Calculated properties

LDA predicts that Sb₃ScSe₄Te₂ in R3m (-1% isotropic strain within the (0001) plane) has a theoretical band gap of 0.5 eV. r²SCANh predicts that B₂GaN₄Sc in P4̄2m (uniaxial strain ε = -0.8% along [110]) has a theoretical minimum direct band gap of 3.686 eV. PBEsol gives AuPt in Imma an electronic DOS in a window of about ±0.4 eV centered on the Fermi energy of 0.723 states/eV per atom. PBE predicts that CO₄Si in Cmmm (remark: doubtful) has an orientationally averaged effective hole mass (harmonic average) of 2.442 mₑ. GFN1-xTB (tight binding) gives AsIn₂P in Pm (Pm site ordering, fraction of unlike pairs = 44%) an elastic-constant Debye temperature TD of 212.5 K. r2SCAN gives MoNiPt in Imm2 (remark: doubtful: it includes the strain energy of another functional's geometry) an enthalpy of formation of -0.2 eV per atom. Stillinger-Weber (force field) predicts that HgZnS2 in P3m1 (-3% biaxial strain in the (0001) plane, other dimensions held) has a strain energy of 24.14 meV atom⁻¹ and an average in-plane stress (tensile positive) of -5.738 GPa. PBE0@PBE predicts that α-PbO2-type SnO2 in Pbcn has a theoretical band gap of 3.7 eV. Measurements on SnO2 (Pbcn) find a band gap of 3.74 eV (film, optical transmission). WC gives Mg₂SSe in P4̄m2 a theoretical band gap of 2.7 eV. PBEsol gives Cu₂SSe in P3m1 (-1% isotropic strain within the (0001) plane) an electronic DOS in a window of about ±0.4 eV centered on the Fermi energy of 0.314 states/eV per atom, a strain energy of 2.220 meV atom⁻¹ and an average in-plane stress (tensile positive) of -1.850 GPa. PBEsol gives RhSbO4 in I41md an electronic DOS in a window of about ±0.4 eV centered on the Fermi energy of 0.148 states/eV per atom. PBE predicts that O₁₂RuTaV₄ in Cmmm has an enthalpy of formation of -2.3 eV per atom. LDA predicts that Ni₃Pd in Cmmm has a volume of 11 Å3/atom. PET-OMat-S (machine-learned potential) predicts that NbO₈Ti₂W in Pm (+3.6% isotropic strain within the (100) plane) has a volume of 12 Å3/atom. r2SCAN predicts that Hf₃N₆Nb₂Ti in C2/m (uniaxial strain ε = +3% along [001]) has a longest center-to-vertex distance in the Hf coordination polyhedron of 2.254 Å and an average lateral strain of -0.783 %. optB88-vdW predicts that CN₃V₄ in P3m1 (P = 1.5 GPa) has an electronic DOS in a window of about ±0.2 eV centered on the Fermi energy of 0.747 states/eV per atom.